{"compound": "TiS2", "system": "sheet", "method": "PET-OMat-S (machine-learned potential)", "remark": "without LO-TO splitting", "highest phonon wavenumber at q = 0 (without LO–TO splitting) [1/cm]": 372}
{"compound": "wurtzite CdS", "space_group": "P63mc", "system": "+3% biaxial strain in the (0001) plane, other dimensions held", "method": "DFT (PBE)", "remark": "without LO-TO splitting", "highest phonon wavenumber at q = 0 (without LO–TO splitting) [1/cm]": 257, "lab value": "CdS (F-43m): highest zone-centre phonon 246 cm⁻¹ (film, 4.1 nm, 100 K, in situ resonant Raman)"}